Simulation summary

Q: What does PBEsol give for a vanadium-on-Ti substitution in calcium fluorotitanate (CaTiF6) [R-3] (1 out of 4)?
A: The length of lattice vector a is 5.777 Å, the c-axis length is 14.25 Å, the ⟨d_NN⟩ (dopant site, 6-fold coordination) is 1.848 Å and the volume change per atom is -0.256 %.

Task: estimate the PBEsol result for Mg3SbAs5 [Cc].
Answer: atomic volume 22.4 Å3/atom

Task: estimate the PBEsol result for the (100) facet of Ni2PtTi2 [P4/mbm] (13.4 Å thin film).
Answer: mean density of states in a window of roughly ±0.2 eV centred on E_F 0.721 states/eV per atom

Task: estimate the PET-OMat-S (machine-learned potential) result for Zn4Th [I4/mmm].
Answer: formation enthalpy -0.29 eV/atom

Q: What does MACE-MPA-0 (machine-learned potential) give for Nb2TiGe6 [C222]?
A: The bulk elastic modulus is 166 GPa.

Task: estimate the HSE03 result for Sr4Ag [I4/m].
Answer: calculated bandgap 0.00 eV

Task: estimate the HSE06 result for a S-on-O substitution (S_O) in a sheet of ZnSr2O2I2 (1 out of 8).
Answer: ionization potential 6.02 eV

Q: What does r²SCAN+rVV10 give for In2Y6CO [Fm-3m]?
A: The mean density of states in a window of roughly ±0.4 eV centred on E_F is 0.394 states/eV per atom.

Q: What does r2SCAN give for the (10-10) facet of In3NiMg3Ge2 [P-62m] (6.3 Å thin film)?
A: The average distance from each atom to its closest neighbor is 2.754 Å, the film thickness (nucleus to nucleus) is 4.734 Å and the shortest interatomic distance is 2.701 Å.

Task: estimate the r²SCAN+SOC result for an In-on-W substitution (In_W) in tungsten(IV) oxide (WO2) [Fm-3m] (1 out of 8).
Answer: ΔE_sub -2.04 eV

Q: What does PBEsol give for GaRh3CaGe [P-6m2]?
A: The mean density of states in a window of roughly ±0.4 eV centred on E_F is 0.512 states/eV per atom.

Q: What does r2SCAN give for CuPtZr4 [I422]?
A: The atomic volume is 19.6 Å3/atom.

Task: estimate the r2SCAN result for the (010) surface of Sc4NS [C2/m] (6.7 Å film).
Answer: calculated bandgap 0.00 eV

Task: estimate the HSE06 result for MgPb2SSe2 [P3m1].
Answer: calculated maximum gap around the Fermi energy 0.803 eV and calculated energy gap between occupied and unoccupied states 0.803 eV

Q: What does LDA give for Ba3SrTaNbO9 [P3m1] (remark: doubtful: it includes the strain energy of another functional's geometry)?
A: The mixing enthalpy with respect to P-3m1 Ba3SrTa2O9 and P-3m1 Ba3SrNb2O9 is -0.043 meV/atom.

Task: estimate the HLE17 result for InSb3Se2Te4 [Pm] (remark: doubtful).
Answer: hole eff. mass (directional harmonic avg.) 0.389 m0

Task: estimate the r2SCAN result for In7P4As2Sb [Cm].
Answer: calculated energy gap between occupied and unoccupied states 0.000 eV

Task: estimate the PBEsol result for a (110)-oriented slab of CuTiHf (about 11 Å thick, with gold in place of the outermost copper).
Answer: average distance from each atom to its closest neighbor 2.696 Å, geometric thickness (center to center of the outermost atoms) 8.704 Å and substituent–host nearest-neighbor distance in the film 2.664 Å

Task: estimate the r²SCAN+rVV10 result for the (11-20) facet of Ni3GeSi [P-6m2] (9.5 Å thin film).
Answer: surface formation energy 1.98 J/m2

Q: What does LDA give for the (11-20) facet of ordered Hg0.8Zn0.2Se0.4Te0.6 [R3m] (8.9 Å thin film)?
A: The electron affinity χ is 4.44 eV.

Experiment gives PtCo (P4/mmm) a net moment of 1.2 μB/atom.
Q: What does rMS-RPBEl give for fct PtCo?
A: The magnetic moment per atom is 1.16 μ_B/atom.

Task: estimate the LDA result for a neutral vacant Cs site (Va_Cs) in ordered Cs0.5Rb0.5S [Imm2] (pure-element reservoirs, 32-atom supercell) (remark: doubtful: it includes the strain energy of another functional's geometry).
Answer: E_f 3.02 eV

Q: What does PBEsol give for the (100) facet of PtTi [Pnma] (10.1 Å thin film)?
A: The surface formation energy is 2.31 J/m2.

Task: estimate the r²SCAN+D3(BJ) result for a neutral O vacancy in NbOCl2Br [C2] (30-atom cell, from the pure elements) (remark: doubtful: it includes the strain energy of another functional's geometry).
Answer: E_f 4.97 eV